Mg3ZnO4 (P4/mmm) was studied in revPBE+D3(BJ), where its computed VBM–CBM gap equals 2.53 eV.

Hg2STe (R-3m, no. 166) (using the Pb2STe cell parameters) was studied in GGA-PBEsol, where its computed VBM–CBM gap equals 0.00 eV.

w-indium mononitride was studied in r2SCAN0, where its computed VBM–CBM gap equals 1.49 eV. As measured, it has a band gap of 0.7 eV (wurtzite, 298 K, approximate).

NaNO2 (sodium nitrite) (Imm2, no. 44) (+4.5% [001]/[100] shear strain) was studied in GGA-PBEsol, where its computed VBM–CBM gap equals 2.38 eV. In the lab, unstrained NaNO2 (Imm2) shows an optical gap of 3.14 eV (single crystal, 298 K, approximate, optical absorption edge).

Within GGA-PBEsol, WN (tungsten mononitride) (I4/mmm, no. 139) is found to have a computed VBM–CBM gap of 0.00 eV.

Within GW (G0W0 from PBE), In2PAs (P-4m2) is found to have a computed VBM–CBM gap of 0.58 eV.

Within r²SCAN, trigonal K3NaCr2O8 (ε_[0001] = +1%, uniaxial) is found to have a computed VBM–CBM gap of 3.09 eV.

Within PBE0@PBE, a 2D sheet of HfZrAs2I2 is found to have a computed VBM–CBM gap of 2.14 eV.

pyrite-type PdS2 (Pa-3) was studied in optB86b-vdW, where its computed VBM–CBM gap equals 0.00 eV. When PdS2 (Pbca) is measured, the band gap is 0.7 eV.

Within GGA-PBEsol, B20 cobalt monosilicide (P213, no. 198) (using the CoGe cell parameters) is found to have a computed VBM–CBM gap of 0.00 eV.

Within HSEsol, ScAlN2 (C2/m, no. 12) (+4.5% [010]/[100] shear strain) is found to have a computed VBM–CBM gap of 1.81 eV.

Within HSE, Cr2SbTe (P-6m2) (+2.4% biaxial strain in the (0001) plane) is found to have a computed VBM–CBM gap of 0.00 eV.

Within GGA-PBEsol, Cu2NiAl (F-43m) is found to have a computed VBM–CBM gap of 0.00 eV.

A 2D sheet of InGaNb2S4Se4 (using the ScInNb2S4Se4 cell parameters) was studied in HSE, where its computed VBM–CBM gap equals 0.41 eV.

Sn4AsF4Cl (Cm, no. 8) was studied in HSE06@PBE, where its computed VBM–CBM gap equals 0.95 eV.

SnGe2O6 (C222, no. 21) was studied in GGA-PBE, where its computed VBM–CBM gap equals 2.38 eV.